First-principles data

In₃PSb₂ (space group I4̄m2, tetragonal) by RPBE (remark: without LO-TO splitting) => highest phonon wavenumber at q = 0 (without LO–TO splitting) 259 cm-1
B2 MoTa, applied [001]–[110] shear of +1.8% by PBEsol (remark: without LO-TO splitting) => highest phonon wavenumber at q = 0 (without LO–TO splitting) 232 cm-1
intermetallic PdPtNi (space group P3m1, trigonal) by EAM (force field) (remark: without LO-TO splitting) => highest phonon wavenumber at q = 0 (without LO–TO splitting) 240 cm-1
K₅AgS₃ (potassium silver sulfide) (space group P6̄2m, hexagonal) by MACE-MPA-0 (machine-learned potential) (remark: without LO-TO splitting) => highest phonon wavenumber at q = 0 (without LO–TO splitting) 237 cm-1
lithium bismuthate (LiBiO₃) (space group R3̄, rhombohedral) by r²SCAN (remark: without LO-TO splitting) => highest phonon wavenumber at q = 0 (without LO–TO splitting) 563 cm-1
Cs₂NaBiF₆ (cesium sodium bismuth fluoride) (space group Fm3̄m, cubic), lattice parameters set to Cs₂CuBiF₆ values by MACE-MPA-0 (machine-learned potential) (remark: without LO-TO splitting) => highest phonon wavenumber at q = 0 (without LO–TO splitting) 439 cm-1
Cu2InGaO4 (space group P-3m1), +1.12% shear strain between [1-100] and [0001] by PBEsol (remark: without LO-TO splitting) => highest phonon wavenumber at q = 0 (without LO–TO splitting) 724 cm-1
intermetallic Co₂AgAl₂ (space group R3̄m, rhombohedral) by EAM (force field) (remark: doubtful: it relaxed to a cell whose proportions differ from the given one's by over 8%; without LO-TO splitting) => highest phonon wavenumber at q = 0 (without LO–TO splitting) 293 cm-1
Mg₂AsF (space group R3m, rhombohedral) by PET-MAD-S 1.6 (machine-learned potential) (remark: without LO-TO splitting) => highest phonon wavenumber at q = 0 (without LO–TO splitting) 416 cm-1
MgS (space group P63mc), at 6 GPa by PBEsol (remark: without LO-TO splitting) => highest phonon wavenumber at q = 0 (without LO–TO splitting) 455 cm-1 [measured: MgS (Fm-3m) at ambient pressure: highest zone-centre phonon 240 cm⁻¹ (infrared spectroscopy)]
intermetallic TiTaCo₂ (space group P4/mmm, tetragonal) by SevenNet-0 (machine-learned potential) (remark: without LO-TO splitting) => highest phonon wavenumber at q = 0 (without LO–TO splitting) 187 cm-1
Hf2GeO6 (space group Immm) by r²SCAN (remark: without LO-TO splitting) => highest phonon wavenumber at q = 0 (without LO–TO splitting) 694 cm-1
Ca₂RuNbO₆ (calcium ruthenium niobium oxide) (space group P4/mmm, tetragonal) by MACE-MPA-0 (machine-learned potential) (remark: without LO-TO splitting) => highest phonon wavenumber at q = 0 (without LO–TO splitting) 687 cm-1
hafnium(IV) selenide (HfSe₂) (space group P2₁/c, monoclinic) by PBE (remark: without LO-TO splitting) => highest phonon wavenumber at q = 0 (without LO–TO splitting) 236 cm-1
γ-trisilicon tetranitride by PBEsol (remark: without LO-TO splitting) => highest phonon wavenumber at q = 0 (without LO–TO splitting) 954 cm-1 [measured: Si3N4 (beta, P63/m): highest zone-centre phonon 1045 cm⁻¹ (ceramic, 300 K, micro-Raman)]
L10 ZnPt (space group P4/mmm, tetragonal), at a pressure of 9 GPa by CHGNet 0.3.0 (machine-learned potential) (remark: doubtful: it relaxed to a cell whose proportions differ from the given one's by over 8%; without LO-TO splitting) => highest phonon wavenumber at q = 0 (without LO–TO splitting) 158 cm-1